DFT results

FeNb2S6 in Cm, -1.6% uniaxial strain along [010]
functional: MS0
remark: doubtful
directionally averaged hole effective mass (harmonic mean): 2.784 m₀

TiNi2Si3 in R3m, at 1.5 GPa
functional: PBEsol
N(E) within ~0.2 eV of EF: 0.295 states/eV per atom

ScGa2AlN4 in Pm, +6.75% shear strain between [100] and [010]
functional: GLLB-SC
remark: doubtful
directionally averaged hole effective mass (harmonic mean): 0.812 m₀

Y2InGaAl3P7 in Cm
functional: LAK
remark: doubtful: it includes the strain energy of another functional's geometry
formation energy: -0.76 eV per atom

LaCmBr3Cl3 in P-6, +3% uniaxial strain along [11-20]
functional: HSE06
calculated electronic band gap: 4.85 eV

CoPd in R-3m, at 12 GPa
functional: r2SCAN
N(E) within ~0.2 eV of EF: 0.914 states/eV per atom
average vF: 4.153 10⁵ m/s
spin polarization ratio near the Fermi energy: -73.32 %
max. atomic spin moment ms: 2.068 μ_B
measured: Co0.5Pd0.5 (alloy, Fm-3m) at ambient pressure: ordered moment = 1.97 μB (for Co, magnetic diffuse neutron scattering)

B5PAs3Sb in R3m, +1% biaxial strain in the (0001) plane
functional: TASK
directionally averaged hole effective mass (harmonic mean): 0.237 m₀

Rb2SnCl4I2 in I4/mmm
functional: DD-r2SCANH
calculated electronic band gap: 3.57 eV

Pd2Fe3Co2 in Imm2
functional: HSE06
N(E) within ~0.2 eV of EF: 0.331 states/eV per atom
spin polarization ratio near the Fermi energy: -37.58 %
max. atomic spin moment ms: 3.409 μ_B

MnRu in Pm-3m
functional: r2SCAN
volume per atom: 13.5 Å³/atom

In3PAs2 in I-4m2
functional: GFN1-xTB (tight binding)
B0: 57 GPa

ZrNiGe4 in P4/mmm, -1% biaxial strain in the (001) plane
functional: MACE-MPA-0 (machine-learned potential)
remark: doubtful: it relaxed to a cell whose proportions differ from the given one's by over 8%
volume per atom: 18.5 Å³/atom

YCuAlGa in Cmc21
functional: PBEsol
formation energy: -0.51 eV per atom

USb2 in P4/nmm
functional: PBEsol
remark: not the ground state
formation energy: -0.20 eV per atom
measured: formation enthalpy = -176 kJ/mol (at 298 K, from a table of recommended values)

SrAgSn in P-6m2
functional: MACE-MPA-0 (machine-learned potential)
remark: without LO-TO splitting
highest Γ-point phonon frequency: 127 cm-1

LiPS in P21/m
functional: LDA
G_VRH: 21.27 GPa
Hill-averaged Young's modulus: 54.00 GPa
ν_VRH: 0.269

Rb2Sc2Sb2S in I4/mmm, on the lattice of Rb2Sc2Bi2S
functional: LDA
N(E) within ~0.2 eV of EF: 0.286 states/eV per atom

Ru2AgCu3 in Amm2, +3% uniaxial strain along [001]
functional: PBEsol
calculated electronic band gap: 0.00 eV

Ag7Au in C2/m
functional: EAM (force field)
remark: without LO-TO splitting
highest Γ-point phonon frequency: 172 cm-1

La2NiCu in Amm2
functional: PBEsol
volume per atom: 22.8 Å³/atom

InAl2GaAs2Bi2 in Cm
functional: r2SCAN
mean distance between the bismuth site and the 4 closest atoms: 2.741 Å

GaB2NP2 in P3m1
functional: SevenNet-0 (machine-learned potential)
C44: 31.66 GPa
ν_VRH: 0.344
empirically estimated Vickers hardness: 6.381 GPa
isotropic aggregate VP: 6.805 km s⁻¹
polycrystalline transverse sound velocity: 3.316 km s⁻¹
Debye temperature (elastic): 483.8 K

In4BSb2As3 in R3m
functional: PET-OMAD-S (machine-learned potential)
remark: without LO-TO splitting
highest Γ-point phonon frequency: 537 cm-1

In5NAs2Sb2 in R3m
functional: HSE06
formation energy: 0.01 eV per atom